Computed values

With PET-OMat-S (machine-learned potential), we obtain for In5GaSb6 (C2/m) (remark: without LO-TO splitting) a highest optical phonon frequency at Γ of 137 cm⁻¹.
With GGA-PBEsol, we obtain for RuSi (P-6m2) (remark: without LO-TO splitting) a highest optical phonon frequency at Γ of 397 cm⁻¹.
With PBE+D3(BJ), we obtain for ordered Ge0.5Si0.5C (P-6m2) ((0001) in-plane biaxial strain of +1.5%) (remark: without LO-TO splitting) a highest optical phonon frequency at Γ of 866 cm⁻¹.
Experimentally, Ge0.25Si0.75 (diamond-type random alloy, Fd-3m) has a highest zone-centre phonon of 502 cm⁻¹ (film, 300 K, Raman scattering). Calculations on ordered Ge0.25Si0.75 (P3m1) with PET-OMat-S (machine-learned potential) (remark: without LO-TO splitting) yield a highest optical phonon frequency at Γ of 483 cm⁻¹.
Calculations on hexagonal HfB2 with GGA-PBEsol (remark: without LO-TO splitting) yield a highest optical phonon frequency at Γ of 828 cm⁻¹.
With PET-OMat-S (machine-learned potential), we obtain for Ge1 S4 Sc2 (I-4m2) (remark: without LO-TO splitting) a highest optical phonon frequency at Γ of 309 cm⁻¹.
With GFN1-xTB (tight binding), we obtain for ordered AlP0.75As0.25 (Cm) (remark: without LO-TO splitting) a highest optical phonon frequency at Γ of 395 cm⁻¹.
With r²SCAN, we obtain for Ba1 Hf1 Zn2 (P4/mmm) (+2% axial strain in the [110] direction) (remark: without LO-TO splitting) a highest optical phonon frequency at Γ of 159 cm⁻¹.